According to HSE06@PBE, Ge3SSeTe (Cm) (+2.4% [001] uniaxial strain, lateral dimensions fixed) has a computed minimum vertical band gap of 0.408 eV.
According to HSE06 hybrid DFT, an ultrathin sheet of Sn3MgO4 (biaxial in-plane strain ε = -0.75%) has a computed minimum vertical band gap of 3.525 eV.
At the B3PW91 level, InAlPAs (Cc) shows a computed minimum vertical band gap of 2.469 eV.
At the DFT-LDA level, Mn2BiCl (P-6m2) shows a computed minimum vertical band gap of 0.322 eV.
According to DFT-LDA, cubic CsGeBr3 (Pm-3m) has a computed minimum vertical band gap of 0.542 eV.
At the r2SCAN meta-GGA level, SnSi7C8 (Cm) shows a computed minimum vertical band gap of 2.030 eV.
At the HSE06@PBE level, wurtz-stannite AgCd2GaS4 shows a computed minimum vertical band gap of 2.156 eV. As measured, it has a band gap of 2.28 eV (single crystal, 297 K, optical absorption edge).
At the HSE06@PBE level, HfZr3O8 (Cmmm) shows a computed minimum vertical band gap of 5.407 eV.
At the HSE06@PBE level, alpha-BeCl2 (Ibam) shows a computed minimum vertical band gap of 8.154 eV.
According to HSE06@PBE, LaAgZnAs2 (P3m1) has a computed minimum vertical band gap of 0.671 eV.
At the DFT (PBE) level, BaAg2Se2 (I4/mmm) (biaxially strained by -1% in the (001) plane) shows a computed minimum vertical band gap of 0.768 eV.
At the DFT (PBE) level, CdS (P63mc) (using the CdSe cell parameters) shows a computed minimum vertical band gap of 0.757 eV. Experimentally, unstrained CdS (greenockite, P63mc) has a band gap of 2.4 eV.